Compound; Space group; Functional; Result; measured
KLiO2; P6_3/mmc; HSE06; calculated direct band gap 3.47 eV; -
Mg2ZnAs2; P3m1; r2SCAN; calculated direct band gap 1.18 eV; -
Zn2GaSe3I; P1; HSE06; calculated direct band gap 2.50 eV; -
BaBeS2; P2_1/c; HSE06; calculated direct band gap 3.61 eV; -
RuAl3; P42/mnm; r2SCAN; calculated direct band gap 0.95 eV; -
SrAl2GeO6; C2/c; r2SCAN; calculated direct band gap 4.00 eV; -
CsTaO3; R-3; HSE06; calculated direct band gap 5.78 eV; -
MgGaAlO4; P4_122; r2SCAN; calculated direct band gap 4.51 eV; -
Li4B3N3Te2; P321; HSE06+D3; "calculated direct band gap 3.49 eV; D_calc 3.31 g/cm3; energy relative to the most stable decomposition products 78 meV/atom"; -
NbO2F; Amm2; HSE06; calculated direct band gap 4.52 eV; NbO2F (alloy, Pm-3m): band gap 3.29 eV (UV-vis diffuse reflectance)
Mg2OsH6; Fm-3m; HSE06; calculated direct band gap 4.66 eV; -
Sr2ScGaO5; Ima2; r2SCAN; calculated direct band gap 3.43 eV; -
Pb2LaO3I; P4/nmm; HSE06+D3; "calculated direct band gap 2.43 eV; D_calc 8.14 g/cm3; energy relative to the most stable decomposition products 33 meV/atom"; -
ZrCl4; Pca21; HSE06; calculated direct band gap 4.85 eV; -
Li2Ca3S4; R-3m; HSE06; calculated direct band gap 4.57 eV; -
ZnCo2Al2O7; R3m; r2SCAN; calculated direct band gap 1.87 eV; -